Simulation summary

Formula & Symmetry & Case & Theory & Remark & Result & experimental value \\
\hline
zirconium titanate & P4/nbm & - & DFT (r2SCAN) & - & calculated energy band gap 3.4 eV & ZrTiO4 (alloy, Pbcn): band gap = 3.65 eV (diffuse reflectance at room temperature) \\
ZnCo₂Y₂ & P4/mbm & Al_Zn defect, on 1 of 6 sublattice sites & DFT (PBEsol) & - & N(E) within ~0.4 eV of EF 0.937 states/eV per atom; spin polarization around the Fermi energy -1.31 %; net spin magnetisation per cell 0.531 Bohr magnetons; largest single-site spin moment (m_max) 0.285 Bohr magnetons & - \\
vacancy-ordered double perovskite Cs2TeBr6 & Fm-3m & neutral Cs vacancy, 36-atom cell & BEEF-vdW & - & net spin magnetisation per cell 0.998 Bohr magnetons & - \\
FeNaK₂O₃ & Cmme & F_O defect (next to 1 Fe), on 1 of 12 sublattice sites & hybrid DFT (HSE06) & - & length of lattice vector a 6.253 angstrom; b-axis lattice constant 11.14 angstrom; cell length c 6.731 angstrom; average distance from the impurity site to its closest neighbour 2.258 angstrom; relative change in volume per atom 2.415 % & - \\
ZnNaRbS₂(001) surface & C2/c & 10.6 Å thick film & DFT (LDA) & - & electron affinity (EA) 2.6 eV & - \\
AlPt₃ & I4/mcm & W_Pt defect (site 1 of 2), W doping level: 16.7% & DFT (r2SCAN) & - & N(E) within ~0.4 eV of EF 0.792 states/eV per atom & - \\
ZrPdAs₂(100) surface & P4/nmm & 13.5 Å thick film & DFT (PBEsol) & - & E_surf 1.4 J/m^2 & - \\
AlB2-type titanium diboride & P6/mmm & Zn_Ti defect, on 1 of 8 sublattice sites & MACE-MPA-0 (machine-learned potential) & - & substitution energy E_sub 5.1 eV & - \\
Ta4Ru3Al & P4/mmm & (110) surface, 10.6 Å film & v2-sregTM & - & N(E) within ~0.2 eV of EF 0.569 states/eV per atom & - \\
Zn₅Cd₃S₅Se₃ & Cm & Br_Se defect (next to 2 Cd and 2 Zn), on 1 of 6 sublattice sites & PET-OMat-S (machine-learned potential) & - & substitution energy E_sub 0.4 eV & - \\
Mo₃TaCN₃ & P3m1 & - & vdW-DF3-opt2 & - & N(E) within ~0.4 eV of EF 0.339 states/eV per atom & - \\
WTiN(110) surface & I4₁md & 7.4 Å thick film & hybrid DFT (HSE06) & doubtful: it includes the strain energy of another functional's geometry & E_surf 3.1 J/m^2 & - \\
SnNbS₂Se₂ & P-3m1 & S_Se× defect, 24 atoms per supercell & HSE06+D3(BJ) & - & N(E) within ~0.4 eV of EF 0.253 states/eV per atom & - \\
Cd₉Se₃Te₅S & P31m & two solute atoms near each other & DFT (r2SCAN) & - & binding energy Eb of the defect pair (negative for attraction) 0.108 eV & - \\
MoIr2 & I41/amd & (001) surface, 5.8 Å film & r2SCAN+SOC & - & N(E) within ~0.2 eV of EF 1.226 states/eV per atom & - \\
Pd₂Te₃(11-20) surface & R-3m & 8.2 Å thick film & DFT (r2SCAN) & - & E_surf 0.6 J/m^2 & - \\
Mg3La2Co2 & C2/m & - & DFT (r2SCAN) & - & formation energy 0.0 eV/atom & - \\
RuRhPt2Al4 & P4mm & neutral Pt vacancy (next to 8 Al, 5 Pt and 1 Ru), 32-atom cell & DFT (r2SCAN) & - & N(E) within ~0.4 eV of EF 0.286 states/eV per atom & - \\
Ni₂Pd₂PtFe₃ & Cm & Pd_Fe× defect (next to 2 Fe, 4 Ni, 4 Pd and 2 Pt), 32-atom cell, μi = μi(pure element) & SevenNet-0 (machine-learned potential) & - & formation energy E_f 0.4 eV & - \\
gallium niobate & P2/c & - & SevenNet-l3i5 (machine-learned potential) & - & Hill-averaged shear modulus GH 62.17 GPa; VRH-averaged elastic modulus E 167.7 GPa; ν_VRH 0.349; polycrystalline longitudinal elastic wave velocity vl 6.880 km/s; polycrystalline transverse sound velocity 3.316 km/s; θD^el 497.6 K & - \\
9R perovskite barium metasilicate & - & - & GW (G0W0 from r2SCAN) & - & calculated energy band gap 5.9 eV & - \\
β-bismuth niobate & - & Sc_Nb defect (site 1 of 2), on 1 of 4 sublattice sites & HSE03 & doubtful & calculated largest gap near EF 1.685 eV & undoped BiNbO4 (P-1): band gap = 3.36 eV (powder, diffuse reflectance) \\
GaPd₄Y₅ & P4/mmm & Bᵢ× defect, 40-atom cell, μi = μi(pure element) & r2SCAN+rVV10 & - & formation energy E_f 0.9 eV & - \\
BaSrCdPBi(100) surface & Cmc2₁ & 4.6 Å thick film & vdW-DF-cx & doubtful: it includes the strain energy of another functional's geometry & E_surf 0.8 J/m^2 & - \\